Computed values

CoSi in P213, on the lattice of RhSi by DFT (r2SCAN) => Hill-averaged shear modulus GH 55.49 GPa, polycrystalline Young's modulus (Hill) 63.25 GPa, C11 58.95 GPa, C12 -12.47 GPa, C44 74.56 GPa, νH -0.430; vs lab value: unstrained CoSi (P213): C11 = 345.3 GPa (single crystal, 300 K), C12 = 133.2 GPa (single crystal, 6.5 K, sound velocities), C44 = 115.9 GPa (single crystal, 300 K)
rhombohedral Ta5CN4 in R-3m, at 3 GPa by DFT-PBEsol => theoretical bandgap 0.00 eV
rhombohedral In7P6As in R3m, +0.8% biaxial strain in the (0001) plane by PET-OMat-S (machine-learned potential) => E_strain 1.318 meV/atom, ⟨σ∥⟩ (tension positive) 0.969 GPa
tetragonal Mg2AsH in P4/mmm by DFT-PBEsol (remark: without LO-TO splitting) => highest optical phonon frequency at Γ 861 cm⁻¹
cubic NaZn2 in Fd-3m, at 2.5 GPa by DFT-PBE (remark: doubtful) => lowest optical-branch frequency at the BZ center (negative for an imaginary mode) 94.16 cm⁻¹
tetragonal BaTiO3 in P4mm, -0.5% uniaxial strain along [001] by rigid-ion Morse (force field) (remark: doubtful) => V/N 12.8 A^3/atom; vs lab value: unstrained BaTiO3 (P4mm): volume = 12.81 Å³/atom (298 K, diffraction)
rutile CoF2 by DFT-PBE (remark: not the ground state) => ρ_calc 4.460 g/cm^3, mean nearest-neighbour (NN) spacing 2.027 angstrom, lattice constant a 4.718 angstrom, cell parameter along the c axis 3.243 angstrom, mean bond length between the Co site and its 6 nearest neighbours 2.065 angstrom; vs lab value: density = 4.43 g/cm³, a = 4.695, c = 3.179 Å (rutile)
monoclinic CoNi2GeSi2 in Pm, -1.5% biaxial strain in the (001) plane by DFT-PBEsol => density of electronic states g(E) within roughly 0.4 eV on either side of the Fermi level 0.280 states/eV per atom, E_strain 3.513 meV/atom, ⟨σ∥⟩ (tension positive) -3.134 GPa
tetragonal MnPtNi6 in P4/mmm, on the lattice of MnFeNi6 by DFT-PBEsol (remark: doubtful) => magnetization M 0.71 μB per atom
Al3PAs2 in I-4m2 by PBE+D3(BJ) => ΔEf -0.46 eV per atom
GaLuO3 in R-3 by DFT-PBEsol => ΔEf -2.69 eV per atom
monoclinic InGa2AlAs4 in Pm, +0.8% uniaxial strain along [010] by HSE06@PBE => theoretical bandgap 1.26 eV
orthorhombic Ta3NbO10 in Amm2, -2.4% biaxial strain in the (001) plane by DFT (r2SCAN) => theoretical bandgap 3.42 eV
hexagonal WVP2Cl2 in P-6m2 by DFT-PBE => density of electronic states g(E) within roughly 0.2 eV on either side of the Fermi level 0.737 states/eV per atom
Hf2ZrTiO8 in Cmmm by DFT (r2SCAN) => V/N 12.0 A^3/atom
rock salt NbC by SCAN => V/N 11.4 A^3/atom; vs lab value: volume = 11.16 Å³/atom (diffraction)
rhombohedral HgZnSeTe in R3m, -2% biaxial strain in the (10-10) plane by DFT-PBEsol => V/N 27.8 A^3/atom
tetragonal LiAg3 in I4/mmm by DFT (LDA) => density of electronic states g(E) within roughly 0.2 eV on either side of the Fermi level 0.269 states/eV per atom, mean carrier speed at the Fermi energy 11.01 10⁵ m/s
monoclinic GeCdZn4O6 in Cm by hybrid DFT (HSE06) => theoretical bandgap 1.70 eV
rhombohedral Ga5AsSb4 in R3m, -1% biaxial strain in the (10-10) plane by DFT-PBEsol => density of electronic states g(E) within roughly 0.2 eV on either side of the Fermi level 0.025 states/eV per atom, E_strain 2.060 meV/atom, ⟨σ∥⟩ (tension positive) -1.130 GPa
CuCo2S4 in Fd-3m, +0.8% biaxial strain in the (001) plane by DFT-PBE => ρ_calc 4.789 g/cm^3, mean nearest-neighbour (NN) spacing 2.256 angstrom, d_min(S–first shell) 2.253 angstrom, maximum distance from S to its first-shell neighbors 2.275 angstrom, out-of-plane strain normal to (001) -0.754 %; vs lab value: unstrained CuCo2S4 (carrollite, Fd-3m): density = 4.84 g/cm³
rhombohedral NiRhCo2 in R-3m, on the lattice of IrRhCo2 by DFT-PBE => density of electronic states g(E) within roughly 0.2 eV on either side of the Fermi level 1.398 states/eV per atom, mean carrier speed at the Fermi energy 2.743 10⁵ m/s, spin polarization near EF -68.93 %, highest spin moment of any atom 1.894 μB, isotropically averaged Drude plasma energy 6.085 eV, ωp (basal plane) 6.447 eV
K5RbS6 in Amm2, -3% biaxial strain in the (100) plane by r²SCAN+D4 => E_strain 6.622 meV/atom, ⟨σ∥⟩ (tension positive) -1.133 GPa
GaSe, sheet, -3% uniaxial strain in its plane, at right angles to a shortest lattice vector by PBE+SOC => EA 3.82 eV